| compound | space group | system | functional | remark | result | measured |
|---|---|---|---|---|---|---|
| 2H-CuAlO2 | P63/mmc | - | HSE06 | - | volume 10.0 Å³ per atom | volume 9.99 Å³/atom (diffraction) |
| rhombohedral CaMn3SiGe3O12 | #148 | - | HSE06 | not the ground state | energy of formation -2.02 eV per atom | - |
| triclinic C18H14O2Se2 | #2 | - | mBEEF | - | theoretical smallest direct gap 1.282 eV | - |
| HfSc2Cu | P4/mmm | - | HSE06 | doubtful: it includes the strain energy of another functional's geometry | energy of formation -0.07 eV per atom | - |
| tetragonal Fe4Co3 | #139 | P = 12 GPa | SevenNet-0 (machine-learned potential) | - | volume 9.8 Å³ per atom | - |
| tetragonal MgAu2CoC | #123 | at the lattice parameters of MgRh2CoC | SevenNet-l3i5 (machine-learned potential) | - | bulk modulus 363 GPa | - |
| cubic Cs2TeI6 | #225 | - | r2SCAN | - | energy of formation -1.11 eV per atom | - |
| tetragonal YAlTa2O8 | #82 | - | MACE-MPA-0 (machine-learned potential) | - | lowest optical phonon at the zone centre (negative if imaginary) 69.26 cm⁻¹ | - |
| trigonal Na2MnF6 | #162 | without spin polarization | WC | - | volume 12.6 Å³ per atom | - |
| trigonal Na2AgF3 | #164 | - | WC | - | lowest optical phonon at the zone centre (negative if imaginary) 74.64 cm⁻¹ | - |
| La3Mg4Lu | P4/mmm | - | SCAN+rVV10 | - | density of states within about 0.2 eV of the Fermi level 1.036 states/eV per atom | - |
| triclinic C4H12F4O2S2Ge2 | #2 | P = 4.5 GPa | rVV10 | - | hole mass (harmonic mean over directions) 1.871 m_e | - |